Simulation summary

Crystal, Space group, Case, Functional, Remark, Net magnetic moment [μB/atom], measured
CoAg3, No. 25, uniaxial strain ε = +3% along [100], PW91, -, 0.42, -
CuMnTe2, No. 166, -, LDA, -, 1.00, -
CoPtCu2, No. 99, -, vdW-DF-C09, -, 0.46, -
Fe3Ni3C2, No. 5, uniaxial strain ε = -1.5% along [001], GGA-PBE, -, 0.82, -
Heusler MnNi2Si, -, -, r²SCAN, -, 1.06, -
PtFeNi6, No. 65, -, r²SCAN, -, 0.99, -
LiMn5O8, No. 160, -, r²SCAN, -, 1.43, -
Fe3Ge, Pm-3m, -, GGA-PBE, -, 1.60, saturation moment per atom 1.65 μB (cubic)
CdCl2-type CoCl2, R-3m, +0.8% uniaxial strain along [11-20], rVV10, -, 1.00, -
half-Heusler LuNiBi, No. 216, constrained to the MgNiBi lattice, GGA-PBE, -, 0.00, -
FeCoPdNi, No. 47, uniaxial strain ε = -3% along [100], r²SCAN, -, 1.45, "unstrained Fe0.25Co0.25Ni0.25Pd0.25 (alloy, Fm-3m): saturation moment per atom 1.478 μB (magnetization isotherm at 50 K)"
Tl2Hf2MnF14, No. 12, -, PBE+U, -, 0.26, -
CoCu, No. 187, "+1.6% equibiaxial strain in (10-10), other strain components zero", vdW-DF, -, 0.79, -
Ba2HfRuO6, No. 123, (001) plane strained biaxially by +0.8%, LAK, not the ground state, 0.22, -
YBaCuFeO5, No. 99, "uniaxial strain ∥ [001]: +3%, transverse dimensions constant", LDA, -, 0.46, -
TiV2NbO8, No. 47, -, GGA-PBE, -, 0.23, -
spinel CuCrTiS4, No. 74, (100) plane strained biaxially by +1%, GGA-PBEsol, -, 0.41, -
Co2Ni3Cu2, No. 8, uniaxial strain ε = +1.6% along [001], GGA-PBEsol, -, 0.68, -
WVS3Se, No. 156, -, rVV10, -, 0.14, -
Zr2V3Fe9P7, P-6, -, GGA-PBE, -, 0.38, -
NbVSe4, No. 187, constrained to the NbVS4 lattice, PBE+D3(BJ), -, 0.14, -
Mg3Mn6Ge5, No. 176, -, GGA-PBE, -, 1.29, -
copper(II) fluoride (CuF2), No. 61, uniaxial strain ε = +0.5% along [100], rVV10, -, 0.00, -
VSe2, -, "sheet, +0.5% biaxial strain in its plane", GGA-PBEsol, not the ground state; doubtful, 0.10, -